First-principles data

r2SCAN+rVV10 gives SnTaS<sub>2</sub> (R-3m) a volume per atom of 20.9 Å^3/atom. When SnTaS2 (P63/mmc) is measured, the volume is 20.49 Å³/atom (diffraction).
DFT (r2SCAN) predicts that the (0001) face of Be<sub>2</sub>TiN<sub>2</sub> (P6<sub>3</sub>/mmc) has a surface formation energy of 0.96 J/m^2.
r2SCAN+U gives La<sub>2</sub>NiGeO<sub>6</sub> (P2<sub>1</sub>/c) a bulk modulus K of 168 GPa.
DFT (r2SCAN) predicts that AgRhO<sub>3</sub> (R-3) has a largest local moment of 0.47 μB, a μ<sub>0M</sub> of 0.00 T, a Fermi-level spin polarization magnitude of 0.00 % and a magnetic energy difference ΔE = E<sub>other</sub> − E<sub>FM</sub> (lowest-energy other order) of -25 meV per magnetic atom.